Simulation summary

PBEsol+D3(BJ) gives clinopyroxene MgGeO$_{3}$ (at p = 4.5 GPa) an electron effective mass m* of 0.34 mₑ.
GFN1-xTB (tight binding) predicts that GaAlP2 (P3m1) (at 20 GPa) has an average volume per atom of 18.3 A^3/atom.
PET-OMat-S+D3(BJ) (machine-learned potential) gives monoclinic Cd$_{6}$ZnSTe$_{6}$ (Cm, monoclinic) a Voigt–Reuss–Hill shear modulus of 13.76 GPa and a Hill-averaged Young's modulus of 37.25 GPa.
SevenNet-0 (machine-learned potential) predicts that orthorhombic YAlO$_{3}$ (Imma, orthorhombic) (under uniaxial strain of -0.75% in the [001] direction) has an E(ε) − E(0) of 0.523 meV atom⁻¹ and a uniaxial normal stress (compression negative) of -2.178 GPa.
GGA-PBE gives tetragonal SnCd$_{2}$Te$_{3}$ (I4/mmm, tetragonal) (in the SnGe$_{2}$Te$_{3}$ lattice) a N(E) within ~0.2 eV of E$_{F}$ of 0.276 states/eV per atom.
DFT-LDA predicts that ScZrMnCo (P4mm) has a N(E) within ~0.2 eV of E$_{F}$ of 0.904 states/eV per atom, a ⟨v$_{F}$⟩ of 2.425 10⁵ m/s, a spin polarization near the Fermi level of -53.93 % and a largest single-site spin moment (m$_{max}$) of 0.871 μB.
GGA-PBE gives orthorhombic Pb$_{2}$ZrTiO$_{6}$ (Amm2, orthorhombic) (under uniaxial strain of -1% in the [010] direction) a calculated lowest direct bandgap of 2.317 eV.
PET-OMAD-S (machine-learned potential) predicts that BeSO4 (I-4) (at 2 GPa) has an average volume per atom of 11.2 A^3/atom. In the lab, BeSO4 (I-4) at ambient pressure shows a volume of 11.59 Å³/atom (diffraction).
r2SCAN meta-GGA gives monoclinic NbAs$_{2}$ (C2/m, monoclinic) an average volume per atom of 18.2 A^3/atom. Experimentally, NbAs2 (C2/m) has a volume of 18.01 Å³/atom (295 K, diffraction).
GFN1-xTB (tight binding) gives rhombohedral GaAl$_{4}$P$_{4}$As (R3m, rhombohedral) (at p = 2 GPa) an average volume per atom of 21.1 A^3/atom.
GGA-PBEsol gives In2AlGaSe6 (P-6m2) an average volume per atom of 24.3 A^3/atom.
DFT-LDA predicts that rhombohedral NiAl (R$\bar{3}$m, rhombohedral) (in the NiPt lattice) has a mean nearest-neighbour distance of 2.580 Å and an average Al-site bond length (12 nearest neighbors) of 2.623 Å.